Calculated properties

Crystal; Space group; Functional; Remark; Volume [Å³ per atom]; experimental value
Mo6MnFeAl4C4; Cm; PBEsol; -; 12.4; -
Zr2TiVC4; R3m; PET-MAD-S 1.6 (machine-learned potential); -; 11.3; -
MgCd3Ta2Pd18; I4mm; MACE-MPA-0 (machine-learned potential); -; 16.1; -
RbAgHgTe2; C2/m; r²SCAN; -; 35.8; -
Fe2Co2PtNi; P-3m1; EAM (force field); -; 11.4; -
hafnon (HfSiO4); -; MACE-MPA-0 (machine-learned potential); -; 11.0; volume = 10.73 Å³/atom (diffraction)
ordered MgTe0.75Se0.25; Pm-3m; HSE06; -; 24.7; -
MnFe3Te4; P-43m; MACE-MPA-0 (machine-learned potential); not the ground state; 24.6; -